Computed values

MoF3 (space group R-3c) by r2SCAN+U → Neel temperature 42 K, mean field temperature 57 K, Curie Weiss temperature -52 K, magnon bandwidth 10 meV, fastest magnon speed 3.6 km/s; vs measured: Néel temperature 185 K (NMR)
F12Mn3Rb4Sr (space group Im-3m, #229) by r2SCAN+U → largest spin moment within a sphere 4.18 μB
FO7Sb3 (space group Cmmm, #65) by r²SCAN → elastic constant (C44) 74.3 GPa, elastic constant (C55) 77.9 GPa, elastic constant (C66) 102 GPa
Ca2Sr (space group P-3m1, #164) by r²SCAN → permittivity at 633 nm (ε1) -9.1, permittivity at 633 nm (ε2) 4.4
Cs3O12S3Yb (space group Cc, #9) by r²SCAN → electrons per atom (filled shells, Cs 5p) 6.0, band centre from the valence band top (filled shells, Cs 5p) -5.88 eV, electrons per atom (filled shells, Yb 5d) 1.2, band centre from the valence band top (filled shells, Yb 5d) -4.33 eV, electrons per atom (filled shells, Yb 4f) 13, band centre from the valence band top (filled shells, Yb 4f) -1.26 eV
HfRh6As4 (space group P-6m2) by r²SCAN → permittivity at 633 nm (ε1) 12, permittivity at 633 nm (ε2) 20
MnMoNb4 (space group P4/mmm, #123) by r²SCAN → quadrupole coupling size (Mn) 22.3 MHz, highest NQR line (Mn) 6.70 MHz
CrSbO2F6 (space group P-1) by r2SCAN+U+rVV10 → shear modulus 16.4 GPa, Young's modulus 39.7 GPa, Poisson ratio 0.21, density 4.23 g/cm³, hydrostatic bulk modulus 21.4 GPa, universal anisotropy index 0.71
BaIrO8V2 (space group P-3, #147) by r²SCAN → nearest neighbours (V–O) 1.65 Å, nearest neighbours (Ir–O) 1.96 Å, nearest neighbours (Ba–O) 2.91 Å
La2Ir3Sn (space group R-3m) by r²SCAN → electrons per atom (filled shells, La 5d) 2.2, band centre from the Fermi level (filled shells, La 5d) -2.85 eV, electrons per atom (filled shells, La 4f) 0.2, band centre from the Fermi level (filled shells, La 4f) -1.93 eV, electrons per atom (filled shells, Ir 5d) 8.0, band centre from the Fermi level (filled shells, Ir 5d) -2.52 eV
Ba3PbO4 (space group C2/m) by r²SCAN → electrons per atom (filled shells, O 2p) 5.2, band centre from the valence band top (filled shells, O 2p) -1.85 eV
Sc6Rh5Ag (space group Immm) by r²SCAN → permittivity at 633 nm (ε1) -5.1, permittivity at 633 nm (ε2) 10
Bi2O7Rh2 (space group Fd-3m, #227) by r²SCAN → net spin moment (with spin-orbit coupling) 0.42 μB per formula unit
C2CsO6Pr (space group P-1, #2) by r²SCAN → nearest neighbours (C–O) 1.27 Å, nearest neighbours (Pr–O) 2.42 Å, nearest neighbours (Cs–O) 2.99 Å
GaMnZn2 (space group I4/mmm, #139) by r²SCAN → quadrupole coupling size (Zn) 2.21 MHz, highest NQR line (Zn) 0.663 MHz, field gradient Vzz (Ga) 8.28 ×10²¹ V/m², field gradient's asymmetry (Ga) 0.00, quadrupole coupling size (Ga) 34.2 MHz, highest NQR line (Ga) 17.1 MHz
Ga2NiO4 (space group Imma, #74) by r2SCAN+U → mean Bader charge (Ni) 1.32 e, mean Bader charge (Ga) 1.97 e, mean Bader charge (O) -1.32 e
GaYb (space group Pm-3m, #221) by r²SCAN → shear modulus 32.2 GPa, Young's modulus 80.8 GPa, Poisson ratio 0.25, density 8.93 g/cm³, hydrostatic bulk modulus 54.7 GPa, universal anisotropy index 2.3
Mo8ScW2 (space group C2/m, #12) by r²SCAN → bulk modulus 241 GPa
MgO4Zn3 (space group Cm, #8) by HSE06 → computed least direct gap 3.08 eV, computed band gap with spin-orbit coupling 3.07 eV; vs measured: Mg0.25Zn0.75O (alloy, wurtzite, P63mc): band gap 3.8 eV (film, 300 K, optical absorption); MgO4Zn3 (alloy, P63mc): band gap 3.83 eV (film, optical absorption)
Ga2SnSrZn (space group Imm2, #44) by r²SCAN → energy of formation -0.4 eV/atom
CoFe2GaN (space group P4/mmm, #123) by r²SCAN → permittivity at 633 nm (ε1) 5.1, permittivity at 633 nm (ε2) 15
Co3Ge2Ti2 (space group R3m, #160) by r²SCAN → net moment 0.1 μB/atom
PdSiV6 (space group Pm-3, #200) by r²SCAN → states at the Fermi level 1.22 per eV per atom
Cl6InTl2V (space group P-1, #2) by r2SCAN+U+rVV10 → electrons per atom (filled shells, V 3d) 3.4, band centre from the valence band top (filled shells, V 3d) -2.17 eV, electrons per atom (filled shells, Cl 3p) 5.4, band centre from the valence band top (filled shells, Cl 3p) -2.82 eV